* V₂ZnMgO₆ (#8): HSE06 max. abs. magnetic moment per V atom (within atomic spheres) 0.74 μ_B
* PtMgCuO₄ (#74): HSE06 max. abs. magnetic moment per Cu atom (within atomic spheres) 0.73 μ_B
* C12H36Br2P4Tc (I-42m): HSE06 max. abs. magnetic moment per Tc atom (within atomic spheres) 0.67 μ_B
* VTaCa₂O₆ (#2): HSE06 max. abs. magnetic moment per V atom (within atomic spheres) 1.50 μ_B
* LiY2PtO6 (P21/c): HSE06 max. abs. magnetic moment per Pt atom (within atomic spheres) 0.36 μ_B, max. abs. magnetic moment per O atom (within atomic spheres) 0.12 μ_B
* WMn₃O₆ (#148): HSE06 max. abs. magnetic moment per Mn atom (within atomic spheres) 4.16 μ_B [measured: WMn3O6 (Ni3TeO6-type, R3): ordered moment 4.2 μB (for Mn, 5 K, neutron powder diffraction)]
* copper metaborate CuB₂O₄: HSE06 max. abs. magnetic moment per Cu atom (within atomic spheres) 0.77 μ_B
* VCaSi₂O₆ (#15): HSE06 max. abs. magnetic moment per V atom (within atomic spheres) 2.23 μ_B
* CaMn3Cl8 (R-3m): HSE06 max. abs. magnetic moment per Mn atom (within atomic spheres) 4.51 μ_B
* MnPdO4 (P21/c): HSE06 max. abs. magnetic moment per Mn atom (within atomic spheres) 2.59 μ_B
* OsCoSr₂O₆ (#2): HSE06 max. abs. magnetic moment per Co atom (within atomic spheres) 2.64 μ_B, max. abs. magnetic moment per Os atom (within atomic spheres) 0.89 μ_B, max. abs. magnetic moment per O atom (within atomic spheres) 0.16 μ_B
* LiMn₂(PO₄)₂·2H₂O (#1): HSE06 max. abs. magnetic moment per Mn atom (within atomic spheres) 4.25 μ_B
* VCrPbO₅ (#15): HSE06 max. abs. magnetic moment per Cr atom (within atomic spheres) 2.37 μ_B
* MgAg₂F₅ (#60): HSE06 max. abs. magnetic moment per Ag atom (within atomic spheres) 0.32 μ_B, max. abs. magnetic moment per F atom (within atomic spheres) 0.14 μ_B
* C₈H₄CuN₄NiS₄ (#131): HSE06 max. abs. magnetic moment per Cu atom (within atomic spheres) 0.69 μ_B
* Ti₂Ba₃O₆ (#139): HSE06 max. abs. magnetic moment per Ti atom (within atomic spheres) 0.29 μ_B